HfTaN (space group Pm) | AM05 (remark: doubtful: it includes the strain energy of another functional's geometry) | E_form: -1.14 eV/atom
monoclinic Hf2ZrSnO8 (space group No. 6) | SevenNet-l3i5 (machine-learned potential) | E_form: -2.96 eV/atom
WTeO6 (space group P4/mmm), at 5 GPa | DFT (LDA) | density of states within about 0.2 eV of the Fermi energy: 0.029 states/eV per atom
trigonal K2ZnSiH8 (space group No. 156) | PBE+D3(BJ) | calculated minimum direct band gap: 2.381 eV
trigonal GeBrI (space group No. 156), at the lattice parameters of SnBrI | LAK | calculated minimum direct band gap: 2.553 eV
trigonal AlGa3Sb4 (space group No. 156), at 4 GPa | DFT (PBE) | mean atomic volume: 27.9 A^3/atom
fluorite-type LaH2 | DFT (PBE) | E_form: -0.63 eV/atom [experiment: formation enthalpy = -48.3 kcal/mol (298 K)]
rhombohedral InAg4Cd2Sn (space group No. 166) | DFT (LDA) | E_form: 0.00 eV/atom
tetragonal HgBa2CuO4 (space group No. 123), (001) plane strained biaxially by +1.5% | BLYP | density of states within about 0.2 eV of the Fermi energy: 0.101 states/eV per atom | strain energy per atom: 4.088 meV/atom | direction-averaged in-plane stress σ_ip (positive for tension): 2.163 GPa
cadmoselite (CdSe) | DFT (LDA) | calculated band-gap energy: 0.47 eV [experiment: band gap = 1.7 eV (bulk)]
trigonal FePtNi (space group No. 156), -1.5% (0001) biaxial strain, out-of-plane dimension fixed | DFT (r2SCAN) | magnetic moment per atom: 1.33 Bohr magnetons per atom
orthorhombic Li2CoCl4 (space group No. 65) | hybrid DFT (HSE06) | magnetic moment per atom: 0.43 Bohr magnetons per atom [experiment: saturation moment per atom = 0.34 μB (powder, in a saturating field, 2.5 K, SQUID magnetisation at 70 kOe)]
Heusler LaAg2In, +2.25% (110) biaxial strain, out-of-plane dimension fixed | DFT (PBE) | nearest-neighbor distance averaged over all atoms: 3.153 Å | shortest La–X distance (X in the first shell): 3.184 Å | distance from La to its farthest first-shell neighbor: 3.189 Å
Cd8S4Se3Te (space group Pm), -1% uniaxial strain along [001] | DFT (PBE) (remark: doubtful: the gap is so narrow that the bands may be inverted) | directional harmonic mean hole mass ⟨1/m_h*⟩⁻¹: 0.183 m_0
hexagonal Ca2H3NO6 (space group No. 189) | DFT (r2SCAN) (remark: doubtful: two programs disagree under PBEsol) | lowest ω_opt(Γ) (< 0 if imaginary): 77.65 cm⁻¹
Pb2SnS3 (space group Immm) | DFT (PBEsol) | crystal density: 6.970 g/cm^3 | nearest-neighbor distance averaged over all atoms: 2.900 Å | a: 4.131 Å | lattice parameter b: 5.849 Å | cell parameter along the c axis: 12.41 Å | average of the 6 shortest interatomic distances from the S site: 2.924 Å